First-principles data

Q: What does HSE12s give for the (010) facet of rubidium sodium bromide Rb2Na3Br5 in C2/m, no. 12 (film thickness 6.7 Å)?
A: The ionization potential is 6.28 eV.

Task: estimate the LDA result for a (110)-oriented slab of Y2ZnIn intermetallic (≈10 Å thick, In → Sn substitution at the outermost In sites).
Answer: DOS within ~0.2 eV of E_F 0.664 states/eV per atom

Q: What does r2SCAN give for a substitutional Pt impurity at the Mg site (site 1 of 2) in clinopyroxene MgGeO3 (1 in every 8 substituted)?
A: The substitution energy is 7.93 eV.

Task: estimate the LDA result for BaZn2AsSb in P4/nmm.
Answer: stiffness matrix element C33 106.5 GPa, stiffness matrix element C44 35.92 GPa, Poisson's ratio (Hill) 0.306, longitudinal sound velocity v_l (polycrystalline) 3.797 km/s, shear sound speed (polycrystalline) 2.009 km/s and Debye temperature from elastic constants 236.1 K

Q: What does LDA give for GeS2-II (remark: doubtful: it relaxed to a cell whose proportions differ from the given one's by over 8%)?
A: The volume is 21.7 Å³ per atom.
When GeS2 (I-42d) is measured, the volume is 22.88 Å³/atom (diffraction).

Task: estimate the r2SCAN result for the cobalt silicide Co8Si in I4/mmm, no. 139.
Answer: magnetic moment per atom 1.54 μ_B/atom

Q: What does MACE-MPA-0 (machine-learned potential) give for a substitutional Ga impurity at the Pb site (next to 3 S and 3 Se) in Pb4S2SeTe in R-3m, no. 166 (1 in every 16 substituted)?
A: The substitution energy is 0.55 eV.

Task: estimate the PBEsol result for MgLi2SiSe4 in I-42m, no. 121.
Answer: low-frequency dielectric constant 7.5